AM05 predicts that YSeO₃F (space group P1̄, No. 2) has a computed band gap of 4.10 eV. BEEF-vdW predicts that Nb₁₁Ru (space group Immm, No. 71) (+3% strain applied along the [010] axis) has a computed band gap of 0.00 eV. r2SCAN+D3(BJ)-ATM predicts that C₆H₃I₂NSe₃ (space group P1̄, No. 2) (+1.5% strain applied along the [010] axis) has a computed band gap of 0.45 eV. HSEsol predicts that 6R-tantalum(IV) selenide (ε_biax = +0.5% in the (0001) plane) has a computed band gap of 0.00 eV. Experimentally, unstrained TaSe2 (P63/mmc) has a band gap of 0 eV (a metal, no gap). rev-vdW-DF2 predicts that VNO₅ (space group P4/nmm, No. 129) has a computed band gap of 1.08 eV. HSE06 gives NpPt (space group Cmcm, No. 63) (ε_biax = +2% in the (001) plane) a computed band gap of 0.00 eV. HSE06 gives hexagonal caesium nickel fluoride (moments aligned ferromagnetically) a computed band gap of 6.24 eV. TPSS predicts that Nb3Sb (space group Pm-3n) has a computed band gap of 0.00 eV. When it is measured, the band gap is 0 eV (A15, a metal, no gap). vdW-DF-cx gives CdZn₄Se₃Te₂ (space group Cm, No. 8) ((001) biaxial strain, ε_∥ = +1.6%, ε_⊥ = 0) a computed band gap of 0.54 eV. TASK gives InSnCrCl6 (space group P3) (+4.5% shear strain between [1-100] and [11-20]) a computed band gap of 1.63 eV. HSE06 gives CoN (cobalt mononitride) (space group F4̄3m, No. 216) (ε_biax = +2% in the (110) plane) a computed band gap of 0.00 eV. HSE06 gives La₆IrO₁₂ (space group R3̄, No. 148) (remark: doubtful: the run may have ended in a false, metastable or unconverged electronic or spin state) a computed band gap of 0.52 eV.